First-principles data

SevenNet-l3i5 (machine-learned potential) predicts that monoclinic Cd$_{4}$CuGaO$_{6}$ [P2/m] has a lowest Γ-point phonon frequency excluding acoustic modes (imaginary reported as negative) of -123.8 cm⁻¹.
PBE+U predicts that trigonal Mn$_{2}$Ag$_{5}$O$_{6}$ [P$\bar{3}$1m] has a V/N of 13.2 Å3/atom.
In the lab, CsI (Pm-3m) at ambient pressure shows a band gap of 6.2 eV. GW (G₀W₀@PBE) gives CsCl-type CsI [Pm$\bar{3}$m] (under 2 GPa) a theoretical energy band gap of 5.76 eV.
DFT-PBE predicts that rhombohedral Cu$_{2}$SnMoS$_{6}$ [R3] has an a-axis length of 6.270 angstrom, a unit cell dimension c of 17.31 angstrom, a density of 4.515 g cm⁻³ and a mean nearest-neighbour (NN) spacing of 2.291 angstrom.